Calculated properties

[vdW-DF-cx] CuInSe2 (P3m1), (0001) biaxial strain, ε = +2%: volume = 25.8 Å³/atom [measured: unstrained CuInSe2 (I-42d): volume 24.24 Å³/atom (diffraction)]